DFT results

When a Cl atom occupying an O lattice site in Bi₂O₂S [I4/mmm, tetragonal] (substitution level 1/10) is calculated with PBEsol, the calculated largest gap near EF is 0.869 eV and the calculated HOMO-LUMO gap is 0.000 eV.

We ran HSE06 on the neutral Sc vacancy in Al₂GaN₆Sc₃ [R3, rhombohedral] (24 atoms/cell) and found that its calculated largest gap near EF is 1.203 eV, its calculated HOMO-LUMO gap is 0.461 eV, its total spin moment ms of the cell is 3 μ_B and its highest spin magnetic moment among all atomic sites is 0.615 μ_B.

We ran HSE06@PBE on the neutral Hf vacancy in a sheet of HfPtS₆Zr (36 atoms/cell) and found that its calculated largest gap near EF is 1.723 eV and its calculated HOMO-LUMO gap is 0.493 eV.

When the neutral N vacancy (next to 1 Ge, 1 Si and 2 Sn) in Ge₃N₈SiSn₂ [C2/m, monoclinic] (28 atoms/cell) is calculated with PBEsol, the calculated largest gap near EF is 0.323 eV and the calculated HOMO-LUMO gap is 0.000 eV.

We ran PBEsol on a Cu atom occupying a Ge lattice site in a sheet of GeSe (substitution level 1/16) and found that its calculated largest gap near EF is 0.798 eV and its calculated HOMO-LUMO gap is 0.000 eV.

When a Hg atom occupying a Cd lattice site in Al₂CdSe₄ [I4₁/amd, tetragonal] (substitution level 1/4) is calculated with HSE06@PBE, the calculated largest gap near EF is 2.040 eV and the calculated HOMO-LUMO gap is 2.040 eV. In the lab, undoped Al2CdSe4 (I-4) shows a band gap of 3.08 eV (13 K, optical energy gap).

We ran TPSS on a P atom occupying a Te lattice site in SeTe₂ [P1, triclinic] (substitution level 1/18) and found that its calculated largest gap near EF is 0.326 eV and its calculated HOMO-LUMO gap is 0.000 eV.

When ClO₈Y₆ [P1, triclinic] (far configuration) is calculated with PBE, the calculated largest gap near EF is 3.255 eV and the calculated HOMO-LUMO gap is 0.651 eV.

We ran PBEsol on InGaAl2O6 [R3] and found that its calculated largest gap near EF is 2.909 eV and its calculated HOMO-LUMO gap is 2.909 eV.

When AlGa₄In₃Se₈ [P3m1, trigonal] is calculated with r²SCAN+D3(BJ), the calculated largest gap near EF is 1.069 eV and the calculated HOMO-LUMO gap is 1.069 eV.

When Pb substituting for Tl in Pt2TlS3 [P-3m1] (1 in 6) is calculated with PBE, the calculated largest gap near EF is 0.929 eV and the calculated HOMO-LUMO gap is 0.000 eV.

When the neutral vacancy in trigonal Se (27 atoms/cell) is calculated with HSE06@PBE (remark: doubtful), the calculated largest gap near EF is 0.825 eV. Experimentally, undoped Se (hexagonal selenium, P3121) has a band gap of 1.8 eV (quoted experimental value).

We ran PBE0@PBE on a Sb atom occupying a Ge lattice site (site 2 of 2) in GeN₄Si₂ [Pm, monoclinic] (substitution level 1/4) and found that its calculated largest gap near EF is 2.044 eV, its calculated HOMO-LUMO gap is 1.939 eV, its total spin moment ms of the cell is 1 μ_B and its highest spin magnetic moment among all atomic sites is 0.165 μ_B.

We ran HSE06 on an As atom occupying a Se lattice site (next to 1 Mg and 3 Zn) in MgSe₂Zn [P3m1, trigonal] (substitution level 1/18) and found that its calculated largest gap near EF is 1.888 eV, its calculated HOMO-LUMO gap is 0.430 eV, its total spin moment ms of the cell is 1 μ_B and its highest spin magnetic moment among all atomic sites is 0.243 μ_B.

When the neutral Cs vacancy (3-fold site) in Cs₂Se [Pnma, orthorhombic] (24 atoms/cell) is calculated with HSE06, the calculated largest gap near EF is 2.569 eV, the calculated HOMO-LUMO gap is 0.213 eV, the total spin moment ms of the cell is 1 μ_B and the highest spin magnetic moment among all atomic sites is 0.095 μ_B.

When a Se atom occupying an As lattice site (next to 3 Al and 1 Ga) in AlAs₃Ga₂ [P3m1, trigonal] (substitution level 1/12) is calculated with mBJ, the calculated largest gap near EF is 1.561 eV and the calculated HOMO-LUMO gap is 0.000 eV.